First-principles data

- Ag₂Tl₂AsCl (Pmn2₁, orthorhombic), -2% uniaxial strain along [001]: GGA-PBE cell parameter a 4.646 Å, b 9.234 Å, c-axis lattice parameter 8.125 Å, volumetric mass density 7.001 g cm⁻³, mean NN distance 2.680 Å, shortest Ag–neighbor distance in the first coordination shell 2.431 Å
- strontium lead ruthenium oxide (SrPbRu₂O₆) (I4̄2m, tetragonal): GGA-PBE cell parameter a 5.568 Å, c-axis lattice parameter 8.071 Å, volumetric mass density 7.869 g cm⁻³, mean NN distance 2.120 Å, shortest Sr–neighbor distance in the first coordination shell 2.571 Å, d_max from Sr to its first coordination shell 2.784 Å
- Sn₄Si₄C₅Ge₃ (P3m1, trigonal): rev-vdW-DF2 cell parameter a 3.453 Å, c-axis lattice parameter 26.92 Å, volumetric mass density 5.166 g cm⁻³, mean NN distance 2.107 Å, shortest Ge–neighbor distance in the first coordination shell 2.279 Å, d_max from Ge to its first coordination shell 2.741 Å
- palladium nickel silicide (PdNi₃Si₄) (Pm, monoclinic): LDA cell parameter a 5.207 Å, b 3.349 Å, c-axis lattice parameter 5.646 Å, volumetric mass density 6.659 g cm⁻³, mean NN distance 2.282 Å, angle between the a and c axes of the conventional cell 90.29 °
- tungsten molybdenum selenide (WMo₃Se₈) (Pmm2, orthorhombic), -1.2% biaxial strain in the (010) plane: rev-vdW-DF2 cell parameter a 3.263 Å, b 13.15 Å, c-axis lattice parameter 5.652 Å, volumetric mass density 7.554 g cm⁻³, mean NN distance 2.531 Å, shortest Mo–neighbor distance in the first coordination shell 2.529 Å
- potassium manganese cobalt fluoride (K₃MnCo₂F₉) (P6₃/mmc, hexagonal): PBE+U cell parameter a 5.962 Å, c-axis lattice parameter 14.82 Å
- wurtzite cuprous iodide (P6₃mc, hexagonal), +3% uniaxial strain along [0001]: GGA-PBE cell parameter a 4.256 Å, c-axis lattice parameter 7.270 Å, volumetric mass density 5.546 g cm⁻³, mean NN distance 2.644 Å, shortest I–neighbor distance in the first coordination shell 2.644 Å, average transverse strain -0.747 % [observed: unstrained CuI (marshite, F-43m): density 5.63 g/cm³; unstrained CuI (wurtzite, P63mc): a = 4.31 Å (298 K)]
- Ge5C (P-62m), +2% biaxial strain in the (0001) plane: GGA-PBE cell parameter a 6.722 Å, c-axis lattice parameter 6.120 Å, volumetric mass density 5.203 g cm⁻³, mean NN distance 2.133 Å, shortest Ge–neighbor distance in the first coordination shell 2.095 Å, d_max from Ge to its first coordination shell 2.533 Å
- AlGaB₂N₄ (Amm2, orthorhombic), -1% uniaxial strain along [001]: GGA-PBEsol cell parameter a 2.814 Å, b 5.621 Å, c-axis lattice parameter 8.269 Å, volumetric mass density 4.427 g cm⁻³, mean NN distance 1.691 Å, shortest Al–neighbor distance in the first coordination shell 1.846 Å
- niobium tungsten oxide (NbWO₅) (I4mm, tetragonal), at 20 GPa: GGA-PBEsol cell parameter a 5.226 Å, c-axis lattice parameter 6.859 Å, volumetric mass density 6.324 g cm⁻³, mean NN distance 1.819 Å, mean bond length between the Nb site and its 5 nearest neighbours 1.900 Å
- scandium bismuth iron oxide (ScBiFe₂O₆) (P4/mmm, tetragonal): GGA-PBEsol cell parameter a 5.286 Å, c-axis lattice parameter 3.723 Å, volumetric mass density 7.367 g cm⁻³, mean NN distance 2.016 Å
- platinum silicide (Pt₆Si₅) (P2₁/m, monoclinic), -2% uniaxial strain along [010]: r²SCAN cell parameter a 6.240 Å, b 3.459 Å, c-axis lattice parameter 15.54 Å, volumetric mass density 13.00 g cm⁻³, mean NN distance 2.397 Å, shortest Pt–neighbor distance in the first coordination shell 2.338 Å [observed: unstrained Pt6Si5 (P21/m): density 13.373 g/cm³ (X-ray)]
- tin tungsten oxide (SnWO₅) (Pmma, orthorhombic), -2.4% biaxial strain in the (001) plane: rev-vdW-DF2 cell parameter a 3.780 Å, b 3.632 Å, c-axis lattice parameter 15.23 Å, volumetric mass density 6.076 g cm⁻³, mean NN distance 1.890 Å, shortest O–neighbor distance in the first coordination shell 1.709 Å
- pentlandite nonacobalt octasulfide: r²SCAN cell parameter a 9.716 Å, volumetric mass density 5.699 g cm⁻³, mean NN distance 2.127 Å, shortest Co–neighbor distance in the first coordination shell 2.079 Å, d_max from Co to its first coordination shell 2.457 Å [observed: a = 9.93 Å (X-ray powder diffraction), density 5.321 g/cm³ (pycnometry)]
- YAu2 (P6/mmm), at 3 GPa: GGA-PBEsol cell parameter a 4.650 Å, c-axis lattice parameter 3.223 Å, volumetric mass density 13.28 g cm⁻³, mean NN distance 2.834 Å, mean bond length between the Y site and its 14 nearest neighbours 3.145 Å
- iron gallium telluride (FeGa₂Te₄) (P4̄2m, tetragonal), -1% biaxial strain in the (001) plane: GGA-PBE cell parameter a 5.915 Å, c-axis lattice parameter 6.154 Å, volumetric mass density 5.442 g cm⁻³, mean NN distance 2.619 Å, shortest Te–neighbor distance in the first coordination shell 2.596 Å, d_max from Te to its first coordination shell 2.676 Å
- Cd2NiWO6 (R-3): PBE+U cell parameter a 5.496 Å, c-axis lattice parameter 13.79 Å
- RuCoNi2Ge4 (Pm), -1.5% biaxial strain in the (001) plane: GGA-PBEsol cell parameter a 8.093 Å, b 3.128 Å, c-axis lattice parameter 8.340 Å, volumetric mass density 8.970 g cm⁻³, mean NN distance 2.344 Å, shortest Ge–neighbor distance in the first coordination shell 2.310 Å
- Tb-Al compound TbAl₄ (Imma, orthorhombic): GGA-PBEsol cell parameter a 4.394 Å, b 6.159 Å, c-axis lattice parameter 13.62 Å, volumetric mass density 4.810 g cm⁻³, mean NN distance 2.757 Å, shortest Al–neighbor distance in the first coordination shell 2.608 Å [observed: TbAl4 (phase not stated): density 4.661 g/cm³ (X-ray density)]
- B20 PtAl (P213): r²SCAN cell parameter a 4.877 Å, volumetric mass density 12.71 g cm⁻³, mean NN distance 2.603 Å [observed: a = 4.863 Å (FeSi type, powder XRD with LaB6 standard), density 12.8 g/cm³ (X-ray)]
- ErCr4Al8 (I4/mmm): GGA-PBE cell parameter a 8.909 Å, c-axis lattice parameter 5.050 Å [observed: a = 8.901, c = 5.123 Å (CeMn4Al8 type)]
- InSn (Cmme), -4.5% biaxial strain in the (100) plane: GGA-PBE cell parameter a 4.979 Å, b 4.428 Å, c-axis lattice parameter 10.08 Å, volumetric mass density 6.979 g cm⁻³, mean NN distance 3.332 Å, shortest In–neighbor distance in the first coordination shell 3.332 Å
- tantalum chromium aluminum carbide (TaCrAlC) (P3̄m1, trigonal), at 10 GPa: r²SCAN cell parameter a 2.937 Å, c-axis lattice parameter 12.99 Å, volumetric mass density 9.306 g cm⁻³, mean NN distance 2.188 Å, shortest Ta–neighbor distance in the first coordination shell 2.136 Å, d_max from Ta to its first coordination shell 2.136 Å
- lanthanum thorium tungsten boride (LaThW₂B₈) (Amm2, orthorhombic), -0.75% biaxial strain in the (001) plane: r²SCAN cell parameter a 3.719 Å, b 7.501 Å, c-axis lattice parameter 9.755 Å, volumetric mass density 10.07 g cm⁻³, mean NN distance 2.055 Å, shortest B–neighbor distance in the first coordination shell 1.743 Å